{"compound": "Bi2SnO5", "space_group": "Cmc21", "method": "r2SCAN meta-GGA", "volume [Å³/atom]": 15.9}
{"compound": "AlB2N3", "space_group": "P3m1", "system": "(11-20) plane strained biaxially by +2%, remaining dimensions unchanged", "method": "GLLB-SC", "calculated minimum direct band gap [eV]": 6.306}
{"compound": "B4PAs2Sb", "space_group": "Pmm2", "method": "ωB97X", "calculated band gap [eV]": 5.89}
{"compound": "BaAg2SiTeS2Se", "space_group": "Cm", "method": "BLYP", "remark": "doubtful: this method may have relaxed the cell to another structure than the given one", "effective mass of electrons [mₑ]": 0.18}
{"compound": "KYO2", "space_group": "P63/mmc", "method": "MACE-MPA-0 (machine-learned potential)", "volume [Å³/atom]": 16.6}
{"compound": "hcp Ca", "method": "HSE06 hybrid DFT", "near-Fermi-level density of states (DOS, window half-width ≈ 0.4 eV) [states/eV per atom]": 0.965}
{"compound": "SrCa2Mg6N6", "space_group": "P-31m", "method": "DFT (PBEsol)", "effective mass of electrons [mₑ]": 0.21}
{"compound": "ZrVW4", "space_group": "F-43m", "system": "on the lattice of ZrNbW4", "method": "LAK", "near-Fermi-level density of states (DOS, window half-width ≈ 0.2 eV) [states/eV per atom]": 0.545}
{"compound": "ScAgCd2", "space_group": "Fm-3m", "system": "on the lattice of ScAgZn2", "method": "DFT-LDA", "remark": "without LO-TO splitting", "highest Γ-point phonon frequency [cm^-1]": 295}
{"compound": "SnPbCl2I2", "space_group": "P-1", "method": "r2SCAN+rVV10", "min. optical phonon freq. at Γ (imag. as negative) [cm^-1]": 31.44}
{"compound": "Si", "space_group": "Ia-3", "lab value": "Si (Fd-3m): highest zone-centre phonon = 520 cm⁻¹ (Raman scattering)", "method": "DFT (PBEsol)", "remark": "without LO-TO splitting", "highest Γ-point phonon frequency [cm^-1]": 455}
{"compound": "CoNiTe2O2", "space_group": "P4mm", "system": "biaxially strained by +2.4% in the (001) plane", "method": "PBEsol+SOC", "near-Fermi-level density of states (DOS, window half-width ≈ 0.2 eV) [states/eV per atom]": 0.714, "highest spin magnetic moment among all atomic sites [μ_B]": 0.492, "magnitude of the largest atomic orbital magnetic moment [μ_B]": 0.077}
{"compound": "ZnCdI4", "space_group": "P2221", "method": "OFR2", "hole eff. mass (directional harmonic avg.) [mₑ]": 0.809}
{"compound": "W2RuPt3Ni2", "space_group": "Fmmm", "method": "DFT (PBEsol)", "E_f [eV per atom]": -0.07}
{"compound": "ScSn3C3N", "space_group": "Pm", "method": "r2SCAN meta-GGA", "E_f [eV per atom]": 0.17}
{"compound": "Mg2S3O", "space_group": "P21", "method": "r2SCAN+D4", "⟨ε∞⟩": 5.113, "direction-averaged n(0)": 2.261}
{"compound": "KPH2", "space_group": "Imm2", "method": "DFT (PBEsol)", "min. optical phonon freq. at Γ (imag. as negative) [cm^-1]": 103.5, "⟨ε∞⟩": 3.467, "direction-averaged n(0)": 1.862}
{"compound": "TiVC2", "space_group": "P4/mmm", "method": "SCAN", "near-Fermi-level density of states (DOS, window half-width ≈ 0.4 eV) [states/eV per atom]": 0.404}
{"compound": "MgCdO2", "space_group": "R3m", "method": "DFT (PBEsol)", "volume [Å³/atom]": 13.9}
{"compound": "BaIn2Ga2", "space_group": "I4/mmm", "system": "at 2 GPa", "method": "HSEsol+SOC", "volume [Å³/atom]": 24.1}
{"compound": "Ti3Se4Te2", "space_group": "P3m1", "system": "lattice fixed to that of Hf3Se4Te2", "method": "rVV10", "remark": "doubtful: the average over energy may be far from the value at the Fermi level itself, and can even change the other way", "near-Fermi-level density of states (DOS, window half-width ≈ 0.2 eV) [states/eV per atom]": 0.487}
{"compound": "Mn2RhB2", "space_group": "Cmmm", "method": "r2SCAN+rVV10", "E_f [eV per atom]": -0.45}
{"compound": "CeAg2Cd", "space_group": "Fm-3m", "method": "SevenNet-0 (machine-learned potential)", "E_f [eV per atom]": -0.20}
{"compound": "Ag3PSe4", "space_group": "Pmn21", "method": "DFT-LDA", "calculated band gap [eV]": 0.27}
{"compound": "MoRh2Zn", "space_group": "P4/mmm", "method": "HSE06 hybrid DFT", "remark": "without LO-TO splitting", "highest Γ-point phonon frequency [cm^-1]": 250}
{"compound": "Hf2BSe", "space_group": "R3m", "method": "MACE-MPA-0 (machine-learned potential)", "volume [Å³/atom]": 17.0}
{"compound": "Ca3BPO3", "space_group": "P63/mmc", "method": "DFT-LDA", "remark": "doubtful: it includes the strain energy of another functional's geometry", "E_f [eV per atom]": -2.61}
{"compound": "Ba2ZrTiN4", "space_group": "I-4", "method": "DFT-LDA", "remark": "doubtful: it includes the strain energy of another functional's geometry", "E_f [eV per atom]": -1.52}
{"compound": "Sn3Ge8Pb", "space_group": "P3m1", "system": "(11-20) plane strained biaxially by -2.25%, remaining dimensions unchanged", "method": "DFT (PBEsol)", "min. optical phonon freq. at Γ (imag. as negative) [cm^-1]": 20.51}
{"compound": "Ge2Nb2O7", "space_group": "C2/m", "method": "DD-r2SCANH+SOC", "calculated band gap [eV]": 2.73}
{"compound": "YAuIn", "space_group": "P-62m", "lab value": "volume = 22.24 Å³/atom (diffraction)", "method": "OFR2", "volume [Å³/atom]": 22.2}
{"compound": "La3AlO", "space_group": "P4/mmm", "method": "SCAN+rVV10", "volume [Å³/atom]": 24.6}